Computed values

La2OSe2 (space group Cmc21); HSE06; volume: 25.7 Å³ per atom
coesite (SiO2) (space group C2/c); r2SCAN; volume: 11.5 Å³ per atom [experiment: volume = 11.45 Å³/atom (diffraction)]
Li5SbO5 (space group C2/m); PBEsol; volume: 9.7 Å³ per atom [experiment: volume = 9.64 Å³/atom (diffraction)]
Ag₂ClF₂ (space group No. 70); optB88-vdW; volume: 17.4 Å³ per atom
PtCo₃Al₄ (space group No. 229); EAM (force field); volume: 13.3 Å³ per atom
TaWSiC₃ (space group No. 8); HSE06; volume: 12.3 Å³ per atom
Ta₅WPt₂ (space group No. 115); PET-OMAD-S (machine-learned potential); volume: 16.6 Å³ per atom
NaBaHgBi (space group No. 216); PET-MAD-S 1.6+D3(BJ) (machine-learned potential); volume: 32.9 Å³ per atom
Cr₂ZrS₄ (space group No. 12); PBEsol; volume: 17.3 Å³ per atom
Rb₈K₄As₃P (space group No. 44); SG4; volume: 39.6 Å³ per atom
NbWMo₂ (space group No. 216); r2SCAN+SOC; volume: 16.2 Å³ per atom
Sc₂ZrNiCu₂Al₃ (space group No. 38); vdW-DF3-opt1; volume: 15.9 Å³ per atom
Hf5Ru4In (space group P4/mmm); r2SCAN; volume: 17.9 Å³ per atom
InGa₄Al (space group No. 12); PBEsol; volume: 19.4 Å³ per atom
SnPb (space group I-4m2); PBEsol+SOC; volume: 29.3 Å³ per atom
La₃BiIn₄O₁₂ (space group No. 6); PBEsol; volume: 13.9 Å³ per atom
terbium dialuminide (space group No. 141); PBEsol; volume: 19.6 Å³ per atom
ordered SrAl₀.₇₅In₀.₂₅ (space group No. 6); r2SCAN+D4; volume: 37.8 Å³ per atom
Ru2Ni3Cu2 (space group R3m); MACE-MPA-0 (machine-learned potential); volume: 12.3 Å³ per atom
ErCo₂Ge₂ (space group No. 139); MACE-MPA-0 (machine-learned potential); volume: 15.7 Å³ per atom
FeCoPt2 (space group I4/mmm); SevenNet-l3i5 (machine-learned potential); volume: 13.7 Å³ per atom
La₃RhZn₃Ge₂ (space group No. 189); r2SCAN; volume: 21.9 Å³ per atom
Ca₂V₃O₈ (space group No. 12); PBEsol (remark: doubtful); volume: 11.5 Å³ per atom
Mg₂B (space group No. 164); r2SCAN; volume: 15.8 Å³ per atom
La₃Ta₂N₆ (space group No. 139); PET-MAD-S 1.6 (machine-learned potential); volume: 15.2 Å³ per atom [experiment: volume = 15.38 Å³/atom (293 K, diffraction)]
ZrIr₂Co (space group No. 12); r2SCAN; volume: 14.6 Å³ per atom
CdHg5Te6 (space group P31m); r2SCAN; volume: 35.6 Å³ per atom
CsKSiF₆ (space group No. 216); PBEsol; volume: 17.4 Å³ per atom
Ca4CuAg3Te4F4 (space group I-42m); r2SCAN; volume: 20.4 Å³ per atom
GaGeTe3 (space group P-31m); LDA; volume: 27.9 Å³ per atom
Sr₄Cu₄ScAl₃N₄ (space group No. 107); PBEsol; volume: 17.4 Å³ per atom
Nb₄W₃Mo₂ (space group No. 164); SevenNet-l3i5 (machine-learned potential); volume: 16.9 Å³ per atom